First-principles data

Task: estimate the DFT (PBEsol) result for the Ni_Zr[0] defect in monoclinic NiNbZrP in P21/m, no. 11 (32-atom supercell, elemental reference states).
Answer: formation energy 2.67 eV

Task: estimate the HSE06 hybrid DFT result for the tetragonal Ba4SbBiO (100) surface in I4mm, no. 107 (5.2 Å thick film).
Answer: ionization potential 2.44 eV

Task: estimate the HSE06 hybrid DFT result for the (100) facet of orthorhombic platinum dibismuthide (PtBi2) in Pnnm, no. 58 (11.2 Å thick film).
Answer: theoretical band gap 0.00 eV
When bulk PtBi2 (Pa-3) is measured, the band gap is 0 eV (a metal, no gap).

Q: What does HSE06 hybrid DFT give for the Ga_Ni defect in wolframite-type nickel molybdate (1/4 substitution) (remark: not the ground state; doubtful: it includes the strain energy of another functional's geometry)?
A: The substitution energy is -0.13 eV.

Q: What does r2SCAN meta-GGA give for monoclinic Cd4Mg2Se5Te in Cm, no. 8?
A: The electron effective mass is 0.13 m_e.

Q: What does r2SCAN meta-GGA give for the monoclinic Al4RhIr (010) surface in C2/m, no. 12 (7.1 Å thick film)?
A: The surface energy is 2.26 J/m2.

Q: What does DFT (PBEsol) give for the V_Si[0] defect (site 3 of 4) in triclinic Sn2Si2Ge3 in P1, no. 1 (42 atoms per supercell)?
A: The theoretical gap between filled and empty levels is 0.000 eV.

Q: What does HSE06 hybrid DFT give for the V_Sr[0] defect (6-fold site) in rhombohedral HfSr4O6 in R-3c, no. 167 (44 atoms per supercell) (remark: doubtful: the step to a band edge, which was taken from another method's bands, may not hold here)?
A: The theoretical gap between filled and empty levels is 0.000 eV.

Task: estimate the evGW0@r²SCAN result for the Br_Cl defect (site 3 of 3) in monoclinic PdPb2Cl6 in P21/c, no. 14 (8.33% Br doping).
Answer: theoretical widest gap near the Fermi level 3.708 eV and theoretical gap between filled and empty levels 3.708 eV

Task: estimate the PET-OMat-S (machine-learned potential) result for the Pb_Sb defect in tetragonal Pd6YSb in P4/mmm, no. 123 (1/4 substitution).
Answer: substitution energy 0.30 eV

Q: What does r2SCAN meta-GGA give for a neutral Cr-on-Ni antisite in Cr2NiB2 in P4/mbm (40-atom cell)?
A: The mean outward shift of the defect site's first shell of neighbours is 0.043 Å and the largest shift of a host atom is 0.043 Å.

Q: What does r2SCAN meta-GGA give for the (110) surface of cubic BAs in F-43m (6.8 Å film)?
A: The ionization potential is 5.48 eV.

Q: What does TM give for the V_Br[0] defect (site 1 of 4) in orthorhombic phosphorus pentabromide (PBr5) in Pbcm, no. 57 (48 atoms per supercell)?
A: The net spin moment of the cell is 1.009 μB and the largest spin moment on one atom is 0.159 μB.

Q: What does r2SCAN meta-GGA give for the N_i[0] defect in tetragonal In5Hf4Sc in P4/mmm, no. 123 (40 atoms per supercell)?
A: The largest shift of a host atom is 0.232 Å.

Task: estimate the DFT (PBEsol) result for the (11-20) surface of CoCu in R-3m (5.0 Å film).
Answer: theoretical band gap 0.00 eV

Q: What does HISS give for the V_In[0] defect in tetragonal In4Pd2Rh in I4/mmm, no. 139 (28 atoms per supercell)?
A: The density of states within about 0.4 eV of the Fermi level is 0.352 states/eV per atom.